DFT results

At the HSE06 hybrid DFT level, Cs3 Hf1 Li1 O4 (space group P21/m, no. 11) shows a calculated energy band gap of 3.29 eV.

According to DD-r2SCANH, O3 Sc2 (space group C2/m, no. 12) has a calculated energy band gap of 6.53 eV. When O3 Sc2 (Ia-3) is measured, the band gap is 6.3 eV.

According to HSE06+D3, SrTe2 (space group P63/mmc) has a calculated energy band gap of 1.48 eV.

At the HSE06 hybrid DFT level, Sn1 Te2 Zn1 (space group R3m, no. 160) shows a calculated energy band gap of 0.84 eV.

According to HSE06 hybrid DFT, F1 O2 Ta1 (space group P3121, no. 152) has a calculated energy band gap of 4.67 eV. As measured, F1 O2 Ta1 (perovskite-type with empty A site, Pm-3m) has a band gap of 4.1 eV (powder, diffuse reflectance).

According to r2SCAN+rVV10, In2 Na1 Se2 (space group R-3m, no. 166) has a calculated energy band gap of 0.00 eV.

According to HSE06 hybrid DFT, As1 Co1 Ir1 Sb5 (space group C2/m, no. 12) has a calculated energy band gap of 0.29 eV.

At the HSE06 hybrid DFT level, ordered Ga0.4Al0.6Ge2P (space group Pmm2, no. 25) shows a calculated energy band gap of 1.01 eV.